Crystal; Symmetry; Functional; Remark; Result; measured
Y2AuSe (yttrium gold selenide); Cmcm, orthorhombic; DFT-r2SCAN; -; formation energy -1.50 eV atom⁻¹; -
olivine iron phosphate; -; r2SCAN+U; -; "max. atomic moment 3.97 μB; μ_0M_s 0.00 T; energy change from FM to the most stable non-FM ordering -56 meV per magnetic atom"; ordered moment = 4.15 μB (for Fe, at 2 K, by neutron diffraction, on a powder)
BiSc3Te2 (bismuth scandium telluride); P6_3/mmc, hexagonal; DFT-r2SCAN; -; atomic volume 26.4 Å3/atom; -
Th-Hf-Co compound ThHf2Co9; R-3m, rhombohedral; r2SCAN+DMFT at 600 K with a fixed double counting; with mostly assumed scattering; electronic contribution to the thermal conductivity of the paramagnetic phase at 600 K (DMFT) 18.7 W/mK; -